DFT results

rhombohedral Zr3Se5Te (space group R3), -4.5% (0001) biaxial strain / r2SCAN+D3(BJ) / cell parameter a 6.318 Å / c lattice constant 19.34 Å / density 5.932 g/cm3 / average nearest-neighbour interatomic distance 2.678 Å / d_min(Te–first shell) 2.868 Å / distance from tellurium to the furthest atom in its first coordination sphere 2.868 Å
cubic Ba4P2S (space group Fd-3m) / DFT-r2SCAN / cell parameter a 13.34 Å / density 3.601 g/cm3 / average nearest-neighbour interatomic distance 3.153 Å
MnP-type IrSi (space group Pnma) / DFT-r2SCAN / cell parameter a 5.545 Å / b-axis length 3.269 Å / c lattice constant 6.263 Å / density 12.89 g/cm3 / average nearest-neighbour interatomic distance 2.409 Å [experiment: a = 5.558, b = 3.211, c = 6.273 Å (diffraction, on the paper's own axes), density 13.067 g/cm³ (MnP type, X-ray density)]
orthorhombic Mo13Nb3 (space group Amm2) / DFT-r2SCAN / cell parameter a 8.965 Å / b-axis length 6.358 Å / c lattice constant 8.997 Å / density 9.883 g/cm3 / average nearest-neighbour interatomic distance 2.735 Å / d_min(Mo–first shell) 2.723 Å
tetragonal RuTa, +1.5% uniaxial strain parallel to [001] / DFT-r2SCAN / cell parameter a 3.032 Å / c lattice constant 3.448 Å / density 14.78 g/cm3 / average nearest-neighbour interatomic distance 2.751 Å / d_min(Ta–first shell) 2.751 Å / distance from tantalum to the furthest atom in its first coordination sphere 3.448 Å [experiment: unstrained RuTa (L1_0, P4/mmm): density 14.83 g/cm³; unstrained RuTa (P4/mmm): a = 3.155, c = 3.206 Å (diffraction)]
rhombohedral SnAu2Sb2 (space group R-3m), +3% (0001) biaxial strain / DFT-r2SCAN / cell parameter a 4.269 Å / c lattice constant 23.25 Å / density 10.26 g/cm3 / average nearest-neighbour interatomic distance 2.867 Å / d_min(Sb–first shell) 2.870 Å / distance from antimony to the furthest atom in its first coordination sphere 3.105 Å
monoclinic Al2Zn2Ti2Hf (space group P2/m) / DFT-r2SCAN / cell parameter a 4.160 Å / b-axis length 2.897 Å / c lattice constant 9.664 Å / density 6.702 g/cm3 / average nearest-neighbour interatomic distance 2.637 Å
rhombohedral Ga4BN4As (space group R3m), at a pressure of 1 GPa / r2SCAN+rVV10 / cell parameter a 3.005 Å / c lattice constant 47.60 Å / density 5.628 g/cm3 / average nearest-neighbour interatomic distance 1.866 Å / d_min(B–first shell) 1.499 Å / distance from boron to the furthest atom in its first coordination sphere 1.499 Å
rhombohedral CuPtCo3 (space group R3m), at a pressure of 5 GPa / DFT-r2SCAN / cell parameter a 2.578 Å / c lattice constant 31.04 Å / density 12.14 g/cm3 / average nearest-neighbour interatomic distance 2.480 Å / d_min(Cu–first shell) 2.514 Å / distance from copper to the furthest atom in its first coordination sphere 2.578 Å
rhombohedral CoPb2TeO6 (space group R-3), +2.4% uniaxial strain parallel to [0001] / DFT-HSE06 / cell parameter a 5.654 Å / c lattice constant 14.07 Å / density 8.912 g/cm3 / average nearest-neighbour interatomic distance 2.074 Å / d_min(Te–first shell) 1.923 Å / distance from tellurium to the furthest atom in its first coordination sphere 1.923 Å [experiment: unstrained CoPb2TeO6 (cubic, Fm-3m): density 8.994 g/cm³ (single crystal, X-ray density from cell); unstrained CoPb2TeO6 (rhombohedral ordered double perovskite, R-3): a = 5.678 Å (295 K, hexagonal setting, X-ray powder diffraction)]
monoclinic SnCuYS3 (space group P21/m) / DFT-HSE06 / cell parameter a 4.022 Å / b-axis length 10.25 Å / c lattice constant 6.705 Å / density 4.597 g/cm3 / average nearest-neighbour interatomic distance 2.465 Å / angle between the a and c axes of the conventional cell 106.2 deg
CoPd (space group Pmma), at 20 GPa / DFT-PBEsol / cell parameter a 4.123 Å / b-axis length 2.577 Å / c lattice constant 4.429 Å / density 11.67 g/cm3 / average nearest-neighbour interatomic distance 2.504 Å / average of the 12 shortest interatomic distances from the Pd site 2.560 Å
RbCoF3 (space group P-3m1) / PBE+U / cell parameter a 6.004 Å / c lattice constant 14.68 Å
monoclinic CoNbTa2Zr2 (space group C2/m) / DFT-r2SCAN / cell parameter a 8.931 Å / b-axis length 5.579 Å / c lattice constant 5.272 Å / density 10.35 g/cm3 / average nearest-neighbour interatomic distance 2.774 Å / angle between the a and c axes of the conventional cell 121.7 deg
La4PtSeS2 (space group P2/m) / DFT-r2SCAN / cell parameter a 7.404 Å / b-axis length 4.176 Å / c lattice constant 7.457 Å / density 6.848 g/cm3 / average nearest-neighbour interatomic distance 2.953 Å
Hf5TiRh8In2 (space group P2/m), +2.4% biaxial strain in the (100) plane / DFT-r2SCAN / cell parameter a 7.786 Å / b-axis length 4.617 Å / c lattice constant 8.245 Å / density 11.96 g/cm3 / average nearest-neighbour interatomic distance 2.661 Å / d_min(In–first shell) 2.752 Å